Calculated properties

Compound & Symmetry & System & Method & Remark & Result & experiment \\
\hline
random bcc W0.75Ta0.25 alloy & - & - & r²SCAN & - & unit-cell edge length a 3.197 Å; mean Ta-Ta bond distance 2.804 Å; mean Ta-W bond length 2.779 Å; mean W-W bond distance 2.758 Å & - \\
rocksalt-structured GaN with 8.33% of its cation sites taken by Mg and 8.33% by Si & - & stress-free, Ga$_{40}$Mg$_4$Si$_4$N$_{48}$ SQS supercell, one configuration & r²SCAN+rVV10 & not checked against measurements & unit-cell edge length a 4.193 Å & - \\
wurtzite Al$_{0.67}$Sc$_{0.33}$N containing 8.33 at.% yttrium relative to total cations & - & film orientation (0001), -3% biaxial strain, Al$_{28}$Sc$_{16}$Y$_4$N$_{48}$ simulation cell, one quasi-random structure & r²SCAN & not checked against measurements & unit-cell edge length a 3.229 Å; unit-cell dimension along the c axis 5.220 Å & - \\
CoSi2 & Fm-3m & fluorite-type structure, under a constant hydrostatic pressure of 8 GPa & RPBE & - & lattice parameter along the a axis 5.310 Å & CoSi2 (cubic, Fm-3m) at ambient pressure: a = 5.364 Å \\
layered hexagonal (held flat) AlN with B on 8.33% of the cation sites & - & stress-free, one quasi-random Al44B4N48 cell & DFT-LDA & not checked against measurements & unit-cell edge length a 3.193 Å; unit-cell dimension along the c axis 4.232 Å & - \\
TiO$_2$ (rutile) & - & (101) film strained 25% of the way to the lattice of RuO2, space group P21/c, the ideal rutile cell's axes & GGA-PBEsol & not checked against measurements; its symmetry isn't settled & unit-cell edge length a 4.597 Å; lattice parameter b 4.561 Å; length of lattice vector c 2.942 Å; volume per f.u. 30.85 Å3; maximum deviation from 90° of the angles between lattice vectors 0.2 ° & - \\
Mg-substituted wurtzite AlN, 18.8% on cation sites, with 6.25% of N sites vacant to compensate & - & stress-free, Al$_{39}$Mg$_9$N$_{45}$ SQS supercell, one configuration & r²SCAN & not checked against measurements & unit-cell edge length a 3.180 Å; unit-cell dimension along the c axis 5.008 Å & - \\
rock salt Al0.67Sc0.33N with Zn on 12.5% of the cation sites and compensating vacancies on 4.17% of the N sites & - & stress-free, one quasi-random Al26Sc16Zn6N46 cell & GGA-PBEsol & not checked against measurements & unit-cell edge length a 4.249 Å & - \\
TiO$_2$ (anatase, 8 f.u.) with Ti partially replaced by 4 In and 4 Ta & - & lowest-energy configuration found, relaxed to zero stress, space group P2/c, parent anatase axes with a ≤ b & DFT-LDA & not checked against measurements & unit-cell edge length a 3.924 Å; lattice parameter b 3.924 Å; length of lattice vector c 10.528 Å; volume per f.u. 40.53 Å3; maximum deviation from 90° of the angles between lattice vectors 0.4 ° & - \\
h-BN-like GaN with 25% Yb substitution on the cation sublattice, layers constrained to be planar & - & stress-free, Ga$_{36}$Yb$_{12}$N$_{48}$ SQS supercell, one configuration & r²SCAN & not checked against measurements & unit-cell edge length a 3.465 Å; unit-cell dimension along the c axis 4.737 Å & - \\
rock-salt MgO with 2 Be for Mg in 16 formula units & - & one quasi-random cell, (001) film clamped to the lattice of TiN, space group P1, pseudocubic axes a ≤ b & GGA-PBEsol & not checked against measurements & unit-cell edge length a 4.199 Å; lattice parameter b 4.213 Å; length of lattice vector c 4.175 Å; volume per f.u. 18.47 Å3; maximum deviation from 90° of the angles between lattice vectors 0.6 ° & - \\
LiRuSn$_4$ & I4/mcm & - & r²SCAN & - & lattice parameter along the a axis 6.669 Å; length of lattice vector c 11.174 Å & a = 6.626, c = 11.17 Å (diffraction) \\
tetragonal V$_5$Si$_3$ & - & - & r²SCAN & - & lattice parameter along the a axis 9.351 Å; length of lattice vector c 4.695 Å & a = 9.41, c = 4.747 Å (W5Si3 type) \\
h-BN-like Al$_{0.75}$Sc$_{0.25}$N with 4.17% Y substitution on the cation sublattice, layers constrained to be planar & - & stress-free, Al$_{34}$Sc$_{12}$Y$_2$N$_{48}$ SQS supercell, one configuration & DFT-LDA & not checked against measurements & unit-cell edge length a 3.401 Å; unit-cell dimension along the c axis 4.256 Å & - \\
Y-doped rocksalt Al$_{0.83}$Sc$_{0.17}$N with 2.08% of the cation sites substituted & - & stress-free, Al$_{39}$Sc$_8$YN$_{48}$ SQS supercell, one configuration & r²SCAN+rVV10 & not checked against measurements & unit-cell edge length a 4.152 Å & - \\
rutile TiO$_2$ codoped with 1 Al_Ti and 1 F_O per 8 f.u. & - & most stable configuration found, (101)-oriented film pseudomorphic on SnO$_2$, P1 symmetry, axes of the ideal rutile cell & GGA-PBEsol & not checked against measurements; for one orientation of the dopants & unit-cell edge length a 4.768 Å; lattice parameter b 4.769 Å; length of lattice vector c 2.907 Å; volume per f.u. 32.97 Å3; maximum deviation from 90° of the angles between lattice vectors 3.8 ° & - \\
wurtzite-type AlN doped with silicon on 4.17% of the cation sites and carbon on 4.17% of the anion sites & - & stress-free, Al$_{46}$Si$_2$C$_2$N$_{46}$ SQS supercell, one configuration & DFT-LDA & not checked against measurements & unit-cell edge length a 3.089 Å; unit-cell dimension along the c axis 4.946 Å & - \\
rutile TiO$_2$/ZrO$_2$ (100) superlattice & - & layers 3 and 3 cation planes thick, unstressed P2 cell, in the ideal rutile frame & GGA-PBEsol & not checked against measurements & unit-cell edge length a 4.724 Å; lattice parameter b 4.701 Å; length of lattice vector c 3.146 Å; volume per f.u. 34.93 Å3; maximum deviation from 90° of the angles between lattice vectors 0.5 ° & - \\
zinc blende GaN with Mg on 2.08% of the cation sites and O on 2.08% of the anion sites & - & stress-free, one quasi-random Ga47MgN47O cell & DFT-LDA & not checked against measurements & unit-cell edge length a 4.460 Å & - \\
wurtzite Al$_{0.75}$Sc$_{0.25}$N co-doped with Mg (2.08% of cation sites) and Zr (2.08% of cation sites) & - & stress-free, Al$_{34}$Sc$_{12}$ZrMgN$_{48}$ SQS supercell, one configuration & r²SCAN & not checked against measurements & unit-cell edge length a 3.239 Å; unit-cell dimension along the c axis 5.024 Å & - \\
Hf$_{0.5}$Zr$_{0.5}$O$_2$ in the polar orthorhombic Pca2_1 structure with Gd replacing 12.5% and Ce replacing 6.25% of the cations, charge-balanced by vacancies on 3.12% of the O sites & - & stress-free, Hf$_{13}$Zr$_{13}$Gd$_4$Ce$_2$O$_{62}$ SQS supercell, one configuration & r²SCAN+rVV10 & not checked against measurements; the polar phase is strongly distorted; a more distorted form of the stress-free polar phase is lower & unit-cell edge length a 5.247 Å; lattice constant b 5.136 Å; unit-cell dimension along the c axis 5.152 Å & - \\
Ca-doped rutile TiO$_2$ with 1 Ca replacing Ti and 1 O vacancy per 12 formula units & - & energetically most favorable arrangement found, stress-free (P1), referred to the ideal rutile cell with a ≤ b & GGA-PBEsol & not checked against measurements; the rutile cell is partly reconstructed; the rutile cell can't hold a distortion that may lower it & unit-cell edge length a 4.623 Å; lattice parameter b 4.626 Å; length of lattice vector c 2.958 Å; volume per f.u. 31.62 Å3; maximum deviation from 90° of the angles between lattice vectors 1.0 ° & - \\
rutile TiO$_2$ codoped with 1 Be_Ti and 2 F_O per 16 f.u. & - & energetically most favorable arrangement found, stress-free (P1), referred to the ideal rutile cell with a ≤ b & GGA-PBEsol & not checked against measurements; the rutile cell is partly reconstructed; the rutile cell can't hold a distortion that may lower it & unit-cell edge length a 4.587 Å; lattice parameter b 4.635 Å; length of lattice vector c 2.936 Å; volume per f.u. 31.21 Å3; maximum deviation from 90° of the angles between lattice vectors 0.1 ° & - \\
zinc-substituted bulk Al$_{0.67}$Sc$_{0.33}$N in the graphite-like hexagonal phase (sheets held planar, 18.8% of cations substituted, compensated by removing 6.25% of the nitrogen) & - & stress-free, Al$_{23}$Sc$_{16}$Zn$_9$N$_{45}$ SQS supercell, one configuration & DFT-LDA & not checked against measurements & unit-cell edge length a 3.454 Å; unit-cell dimension along the c axis 4.242 Å & - \\